First-principles data

| Formula | Space group | measured | Theory | Remark | Result |
|---|---|---|---|---|---|
| monoclinic calcium aluminum silicon nitride | Cc | CaAlSiN3 (alloy, Cmc21): band gap = 5.0 eV | DFT-HSE06 | - | computed band gap 4.73 eV |
| Li2MoOsAl4 | P4/mmm | - | DFT-r2SCAN | - | volume 14.1 Å³/atom |
| RaHBr | P4/nmm | - | DFT-r2SCAN | - | formation energy -1.60 eV/atom |
| half-Heusler TiRuSb | - | - | DFT-r2SCAN | - | formation energy -0.54 eV/atom |
| cubic Cs2PbGeI6 | Fm-3m | - | r2SCAN+rVV10 | - | formation energy -1.03 eV/atom |
| N3O5F | P1 | - | r2SCAN+D4 | - | net magnetic moment 0.00 μB/atom |
| SrMg4Si | Cmcm | - | DFT-r2SCAN | - | phonon-limited resistivity at 300 K 17.7 μΩ cm |
| monoclinic Sr2MgCd2 | C2/m | - | DFT-r2SCAN | - | net magnetic moment 0.00 μB/atom |
| Zr2Rh | P6222 | - | DFT-r2SCAN | - | volume 19.8 Å³/atom |
| orthorhombic LaPtGe2 | Cmcm | - | DFT-r2SCAN | - | phonon-limited resistivity at 300 K 29.6 μΩ cm |
| tetragonal LiBe2GaS4 | I-4 | - | DFT-HSE06 | - | computed least direct gap 4.11 eV |
| paraelectric antimony sulphoiodide | - | - | r2SCAN+rVV10 | without LO-TO splitting | highest zone-center phonon frequency 325 cm-1 |